Computed values

rigid-ion Morse (force field) run on magnesium zinc oxide MgZnO2 (space group Pmn21) finished: Hill shear modulus = 33.82 GPa, Young's modulus E in the Hill approximation = 93.67 GPa
PBE+D3(BJ) run on PbSb2O6-type SrSb2O6 (space group P-31m), (0001) in-plane biaxial strain of +3% finished: computed band-gap energy = 2.2 eV [experiment: unstrained SrSb2O6 (P-31m): band gap = 5.0 eV (powder, optical)]
DFT-LDA run on HfSSe (space group P3m1) (remark: without LO-TO splitting) finished: highest-frequency Γ mode without LO–TO splitting = 304 cm^-1
revPBE+SOC run on AgInAu2Sn intermetallic (space group P3m1), at 6 GPa finished: electronic DOS in a window of about ±0.2 eV centered on the Fermi energy = 0.307 states/eV per atom
MACE-MPA-0 (machine-learned potential) run on lead silicide PbSi5 (space group P3m1), -1.2% uniaxial strain parallel to [0001] finished: strain energy Es = 1.052 meV atom⁻¹, σ_uniaxial (tensile > 0) = -1.195 GPa
DFT (PBEsol) run on Nb3MoCo8 (space group P-4m2), at 3 GPa finished: net magnetization = 0.0 μB/atom
PET-MAD-S 1.6 (machine-learned potential) run on Pb2SbI (space group P4/mmm) finished: mean atomic volume = 35 Å3/atom
DFT (PBEsol) run on WCoPtNi (space group Pmmm) finished: crystal density = 16.29 g/cc, mean nearest-neighbor separation = 2.562 Å, cell parameter a = 3.526 Å, lattice parameter b = 3.717 Å, unit-cell edge length c = 3.862 Å, W-site bond length averaged over the 12 nearest neighbours = 2.619 Å
WC run on PtNi3In4 intermetallic (space group R3) (remark: doubtful: it includes the strain energy of another functional's geometry) finished: formation enthalpy = -0.2 eV atom⁻¹
DFT (PBEsol) run on rock-salt TiN finished: cell parameter a = 4.211 Å, crystal density = 5.506 g/cc, mean nearest-neighbor separation = 2.105 Å [experiment: a = 4.24 Å (rock salt, 300 K), density = 5.44 g/cm³ (cubic, theoretical (X-ray) density)]
DFT (PBEsol) run on lead hafnium titanium oxide Pb2HfTiO6 (space group Amm2) finished: cell parameter a = 4.017 Å, lattice parameter b = 7.986 Å, unit-cell edge length c = 8.303 Å, crystal density = 9.186 g/cc, mean nearest-neighbor separation = 2.036 Å, d_min(Pb–any atom) = 2.444 Å
DFT (PBEsol) run on TiPdSi2 (space group P21/m), at 9 GPa finished: longest Ti–X distance (X = first-shell neighbor) = 2.676 Å, dilatation ΔV/V = -5.291 %
r2SCAN meta-GGA run on rock-salt AlAs (space group Fm-3m) (remark: without LO-TO splitting) finished: highest-frequency Γ mode without LO–TO splitting = 176 cm^-1 [experiment: AlAs (zinc blende, F-43m): highest zone-centre phonon = 363 cm⁻¹ (Raman)]
SevenNet-0 (machine-learned potential) run on palladium nickel silicide PdNiSi2 (space group Pmn21) (remark: doubtful: it relaxed to a cell whose proportions differ from the given one's by over 8%) finished: formation enthalpy = -0.5 eV atom⁻¹
DFT (PBE) run on Mn2FeCoNi12 intermetallic (space group I4/mmm) finished: electronic DOS in a window of about ±0.4 eV centered on the Fermi energy = 0.980 states/eV per atom, spin polarization P close to the Fermi level = -39.93 %, largest single-site spin moment (m_max) = 3.334 μ_B
PBE+D3(BJ) run on Pb2Cs2Cl3I3 (space group P-4m2), at 6 GPa finished: mean atomic volume = 36 Å3/atom